* Pb3Ti2SnO9 (Cm): PBEsol V/N 12.8 Å³/atom
* InSc3N4 (P-6m2): PBEsol V/N 13.6 Å³/atom
* CuTlO2 (P63/mmc), P = 12 GPa: PBE V/N 14.3 Å³/atom
* MoSSe (Imm2): GFN1-xTB (tight binding) (remark: doubtful: it relaxed to a cell whose proportions differ from the given one's by over 8%) V/N 19.0 Å³/atom
* GeSb2Te4 (R-3m): PBEsol V/N 28.9 Å³/atom
* CuInO2 (R3m): r2SCAN V/N 13.6 Å³/atom; vs measured: CuInO2 (R-3m): volume = 13.60 Å³/atom (diffraction)
* Ir3Ni5Ge2Si6 (Pm), (001)-plane biaxial strain: +2%: PET-OMat-S (machine-learned potential) V/N 13.8 Å³/atom
* AgAu4Sn (P-6m2): PET-OMat-S (machine-learned potential) V/N 19.2 Å³/atom
* Cs2CdS2O6 (R-3m), P = 1.5 GPa: PBEsol V/N 16.7 Å³/atom
* Sr2HfSnO6 (P4/mmm), P = 4 GPa: PBE V/N 13.7 Å³/atom
* AgAlO2 (P4/mmm): PBE+D3(BJ) V/N 12.2 Å³/atom; vs measured: AgAlO2 (P63/mmc): volume = 11.09 Å³/atom (diffraction)
* GeSb2S2Te2 (I-4m2): r²SCAN+rVV10 V/N 27.7 Å³/atom